When the (010) surface of Cd2HgSeTe2 [Cm] (6.8 Å film) is calculated with HSE06, the calculated energy band gap is 1.94 eV.
We ran HSE06 on cubic ordered W₀.₂₅Mo₀.₇₅(1 1 0) [Fm3̄m] (film thickness 4.4 Å) and found that its calculated energy band gap is 0.00 eV.
When monoclinic Na₂LaYS₄ [P2/m] is calculated with r²SCAN, the calculated energy band gap is 2.78 eV.
We ran HISS on a thin film exposing the (101̄0) face of Cu₇Zn₂ (~12 Å thick) and found that its calculated energy band gap is 0.00 eV.
We ran PBEsol on hexagonal Y₃Ag₃Si₂Ge(101̄0) [P6̄2m] (film thickness 18.1 Å) and found that its calculated energy band gap is 0.00 eV.
When a 2D sheet of rhombohedral GeP (germanium phosphide) [R3m] (4-layer slab) is calculated with HSE12, the calculated energy band gap is 0.95 eV. As measured, bulk GeP (C2/m) has a band gap of 0.9 eV.
We ran optB88-vdW on hexagonal InP (indium phosphide) [P6₃/mmc] and found that its calculated energy band gap is 0.00 eV. Measurements on InP (phase not stated) find a band gap of 1.35 eV (p-type layer).
When tetragonal Sc₅In₂Al(1 0 0) [I4/mmm] (film thickness 11.1 Å) is calculated with HSE06, the calculated energy band gap is 0.00 eV.